PET-MAD-S 1.6 (machine-learned potential) gives a neutral vacancy on the Si sublattice (site 6 of 7) in VW4Ge3Si7 in Cm, monoclinic (30-atom cell, from the pure elements) a formation energy of 1.99 eV.
r2SCAN predicts that a substitutional Ge impurity at the N site (next to 1 Al and 5 Sc) in ordered Sc0.75Al0.25N in Cmmm, orthorhombic (1 in 16) has a substitution energy of 8.03 eV.
r2SCAN predicts that Ir4ZnAlB4 in C2/m, monoclinic has a volume of 11.2 Å³/atom.
PBE predicts that Ag3Sb in Pm-3m, cubic has a bulk modulus of 80 GPa.
PBEsol predicts that Sb substituting for W in WN in P63mc (1 in 18) has a lattice constant a of 2.905 Å, a lattice constant c of 6.434 Å, a mean distance from the doped site to its 4 nearest neighbours of 2.446 Å and a change in volume per atom of 1.826 %.
rigid-ion Morse (force field) gives TiSn3O8 in P3m1 a volume of 27.5 Å³/atom.
PBEsol predicts that the (0001) surface of 4H diamond (C) in P63/mmc (16.5 Å film, hydrogen-capped) has an ionization potential of 3.32 eV.
PBE0 gives a substitutional Ta impurity at the Zr site in ordered PbZr0.5Ti0.5O3 in Pmm2, orthorhombic (1 in 4) (remark: doubtful) a net spin moment of the cell of 0.250 μB and a largest spin moment on one atom of 0.053 μB.
LDA gives a substitutional C impurity at the N site (next to 3 Al and 1 In) in InAl2N2P in P3m1, trigonal (25% C) a density of states within about 0.4 eV of the Fermi level of 0.194 states/eV per atom.
HSE06@PBE gives ordered GeS0.5Se0.5 in Pmc2_1, orthorhombic a computed smallest direct gap of 1.893 eV. Experimentally, GeS0.5Se0.5 (alloy, Pnma) has a smallest direct gap of 1.38 eV (polarised absorption and photoreflectance).
LDA gives a neutral Al vacancy (site 1 of 3) in TiAl2 in Cmmm (36-atom cell) a density of states within about 0.4 eV of the Fermi level of 0.550 states/eV per atom.
PBEsol predicts that Y3AgAu2Mg3 in Amm2, orthorhombic has a density of states within about 0.4 eV of the Fermi level of 0.820 states/eV per atom.
LDA predicts that a neutral vacancy on the Ta sublattice in ZrTaC2 in P4/mmm, tetragonal (32-atom cell, from the pure elements) (remark: doubtful: it includes the strain energy of another functional's geometry) has a formation energy of 6.45 eV.
PBE gives the (001) surface of Ta2VC3 in Immm (4.7 Å film) a density of states within about 0.2 eV of the Fermi level of 0.752 states/eV per atom.
HSE06@PBE predicts that the (11-20) surface of sodium lutetium sulfide in R-3m, rhombohedral (7.7 Å film) has an ionization potential of 5.81 eV.
PBEsol gives Hf4NiP in P4/mcc a lattice constant a of 6.340 Å, a lattice constant c of 5.207 Å, a density of 12.75 g/cm³, a mean distance to the nearest neighbour of 2.667 Å and a shortest distance between two atoms of 2.604 Å.
PBE predicts that the (001) surface of orthorhombic tungsten monophosphide (6.2 Å film) has a density of states within about 0.2 eV of the Fermi level of 0.779 states/eV per atom.
PBEsol predicts that the (100) surface of ordered Ga0.8Al0.2Bi in Imm2, orthorhombic (4.5 Å film) has a surface energy of 0.36 J/m2.
PBEsol predicts that the (11-20) surface of ordered CuTe0.5Se0.5 in P-6m2, hexagonal (6.1 Å film) (remark: doubtful: it includes the strain energy of another functional's geometry) has a surface energy of 0.69 J/m2.
MS2 gives a neutral Ti-on-Ga antisite defect in Ti2GaAs3 in P-6m2, hexagonal (24-atom cell, from the pure elements) (remark: doubtful: it includes the strain energy of another functional's geometry) a formation energy of -1.86 eV.
r2SCAN gives a two-dimensional structure of 3R-molybdenum(IV) selenide in R3m, rhombohedral (4 layers) a hole mass (harmonic mean over directions) of 0.845 m_e.
LDA gives a neutral vacancy on the Ga sublattice in In2GaN3 in C2/m, monoclinic (under +2.25% of biaxial strain in the (10-10) plane ({211} on the underlying cubic axes), 24-atom cell) (remark: doubtful) a net spin moment of the cell of 0.383 μB and a largest spin moment on one atom of 0.046 μB.
LDA gives caesium zirconium chloride in Fm-3m, cubic (remark: doubtful: it includes the strain energy of another functional's geometry) a formation energy of -2.20 eV/atom. Measurements on it find a formation enthalpy of -1992 kJ/mol (298 K).
optB88-vdW gives C16 Al2Cu a volume of 15.2 Å³/atom. In experiments on Al2Cu (I4/mcm), the volume is 14.96 Å³/atom (diffraction).
PBE+D3(BJ) predicts that a two-dimensional structure of SnSTe in P3m1, trigonal (2 layers) has a work function of 5.44 eV.
WC gives rutile vanadium(IV) oxide in P4_2/mnm, tetragonal a density of states within about 0.2 eV of the Fermi level of 0.476 states/eV per atom, a spin polarisation near the Fermi level of 94.91 % and a largest spin moment on one atom of 1.014 μB.
PBE predicts that ordered Mn3Al0.5Ga0.5C in Fm-3m, cubic has a largest spin moment on one atom of 1.336 μB and an energy of mixing from Mn3AlC and Mn3GaC in the Pm-3m structure of 0.098 meV/atom.
r2SCAN gives PbBiSbO3S3 in P1, triclinic a volume of 19.9 Å³/atom.
PBEsol predicts that the (100) surface of ZrO2 in Pca21 (10.5 Å film) has a computed band gap of 3.52 eV. Experiment gives bulk ZrO2 (phase not stated) a band gap of 5.8 eV.
PBE gives MgBe3O4 in Cm a shear modulus (Hill average) of 83.53 GPa and a Young's modulus (Hill average) of 215.4 GPa.
revPBE predicts that a substitutional Cd impurity at the Al site in ordered Cr2Ga0.5Al0.5C in P-6m2, hexagonal (1 in 4) (remark: doubtful: it includes the strain energy of another functional's geometry) has a substitution energy of 1.21 eV.
LDA gives a neutral vacancy on the La sublattice in KLaC4 in C2, monoclinic (24-atom cell) a net spin moment of the cell of 0.973 μB and a largest spin moment on one atom of 0.065 μB.